crystal; symmetry; case; method; remark; result; observed
ordered Hf0.25Zr0.25Ti0.5O2; Pm; uniaxial strain ∥ [001]: +2%, transverse dimensions constant; DFT-PBEsol; doubtful; hole eff. mass (directional harmonic avg.) 2.829 mₑ; -
RuCo2NiSi8; C2/m; biaxially strained by +0.5% in the (010) plane; GFN1-xTB (tight binding); -; "E_strained − E_unstrained 0.375 meV atom⁻¹; average in-plane normal stress (+ tensile, − compressive) 0.738 GPa"; -
orthorhombic Ca2Ge; -; -; PET-MAD-S 1.6+D3(BJ) (machine-learned potential); -; cell volume per atom 27.1 Å^3/atom; Ca2Ge (P63mc): volume 31.39 Å³/atom (diffraction)
ordered Hf0.25Zr0.25Ti0.5N; Pmmm; biaxially strained by -0.8% in the (010) plane; SevenNet-l3i5 (machine-learned potential); -; "E_strained − E_unstrained 2.375 meV atom⁻¹; average in-plane normal stress (+ tensile, − compressive) -4.415 GPa"; -